With DFT (PBE), we obtain for the (010) surface of HfTiVN₃ (space group #44) (film 6.5 angstroms in thickness) an average DOS within approximately ±0.2 eV of the Fermi level of 0.537 states/eV per atom. With PBE+D3(BJ), we obtain for RbKSn₂O₃ (space group #166) a hole effective mass (harmonic mean over directions) of 0.203 mₑ, a GH of 18.96 GPa, a Young's modulus E in the Hill approximation of 46.98 GPa, an elastic modulus C11 of 80.42 GPa, an elastic modulus C12 of 20.69 GPa and an elastic modulus C13 of 4.80 GPa. Calculations on Cd2Zn4S3Te2Se (space group Cm) with DFT (PBE) (remark: doubtful: the gap is so narrow that the bands may be inverted) yield an electron effective mass of 0.09 mₑ. With r2SCAN meta-GGA, we obtain for a Cd dopant on an Al site in aluminum diboride (AlB₂) (space group #191) (1/8 substitution) an average DOS within approximately ±0.4 eV of the Fermi level of 0.132 states/eV per atom. With HSEsol, we obtain for sodium yttrium fluoride (NaYF₄) (space group #166) a calculated band gap of 9.14 eV. Calculations on fluorite-type AuGa₂ with r2SCAN meta-GGA yield a cell parameter a of 6.104 Å. Measurements on it find a = 6.06 Å (C1 (fluorite or antifluorite type)). With DFT (PBEsol), we obtain for neutral antisite Ir on the vanadium sublattice in VIr₃ (space group #139) (32-site supercell, μ_Ir at the Ir-rich limit) a defect formation enthalpy ΔHf of -0.04 eV. Calculations on LiCoAs (space group #129) with DFT (PBE) yield an average DOS within approximately ±0.2 eV of the Fermi level of 0.788 states/eV per atom. With r2SCAN meta-GGA, we obtain for As substituting for Se (site 1 of 2) in Pt2SSe2Te (space group Pm) (1 in 8) an average DOS within approximately ±0.4 eV of the Fermi level of 0.242 states/eV per atom. Calculations on RuCo₃GeSi₃ (space group #146) with r2SCAN meta-GGA yield an average DOS within approximately ±0.4 eV of the Fermi level of 0.396 states/eV per atom, a spin polarization around the Fermi energy of -31.58 % and a highest spin magnetic moment among all atomic sites of 0.703 Bohr magnetons. Calculations on GeScSbTe₄ (space group #160) with HSE06 hybrid DFT yield a calculated band gap of 0.48 eV. With DFT (PBEsol), we obtain for a neutral B vacancy in LaRu₂Al₂B (space group #123) (24 atoms/cell) an average DOS within approximately ±0.4 eV of the Fermi level of 0.549 states/eV per atom. With r2SCAN meta-GGA, we obtain for an atomically thin sheet of TaVO₅ (space group #11) (2 layers thick) an E_vac − E_CBM of 6.85 eV. Calculations on HfZr₂TiSi₈ (space group #8) with DFT-LDA yield an average DOS within approximately ±0.4 eV of the Fermi level of 0.266 states/eV per atom. Calculations on a Hg dopant on an Al site (site 1 of 2) in NbNiAl₂ (space group #119) (1/18 substitution) with DFT (PBE) yield an average DOS within approximately ±0.4 eV of the Fermi level of 0.811 states/eV per atom. Calculations on the (101) surface of Re₂B (space group #140) (film 8.7 angstroms in thickness) with DFT-LDA yield an average DOS within approximately ±0.2 eV of the Fermi level of 0.648 states/eV per atom. With DFT (PBEsol), we obtain for neutral antisite Zn on the Ge sublattice in zinc germanium nitride (ZnGeN₂) (space group #156) (36 atoms/cell) an average displacement of first-nearest-neighbor atoms away from the defect site of 0.121 Å and a maximum host-atom displacement of 0.123 Å. With DFT (PBE), we obtain for WMoSi4 (space group P2) a cell parameter a of 4.611 Å, a lattice parameter b of 6.629 Å and a c-axis length of 7.994 Å. Calculations on a sheet of InGaSe2 (space group P3m1) (2 layers) with PBE+D3 yield a calculated band gap of 1.03 eV. Calculations on Be6P2BiAs (space group Fmm2) with DFT (PBE) yield a formation energy from the elements of 0.03 eV/atom. Calculations on the (001) surface of cesium triiodide (CsI₃) (space group #62) (film 10.5 angstroms in thickness) with DFT (PBE) yield a calculated minimum direct band gap of 1.959 eV. When bulk CsI3 (Pnma) is measured, the band gap is 1.79 eV (single crystal). With DFT (PBEsol), we obtain for a Zn dopant on a Ga site in copper gallium selenide (CuGaSe₂) (space group #156) (1/9 substitution) a cell parameter a of 3.924 Å, a c-axis length of 6.472 Å, an average distance from the dopant site to its 4 nearest neighbors of 2.477 Å and a relative variation of the volume per atom of -0.792 %. With SCAN, we obtain for S substituting for P (site 1 of 4) in InGa3P4 (space group R3m) (25% S) a calculated gap between the highest occupied and lowest unoccupied levels of 0.000 eV. Calculations on neutral antisite W on the Nb sublattice in NbWCo₄ (space group #216) (24 atoms/cell) with DFT (PBEsol) (remark: doubtful) yield a total magnetic moment per cell of 2.548 Bohr magnetons.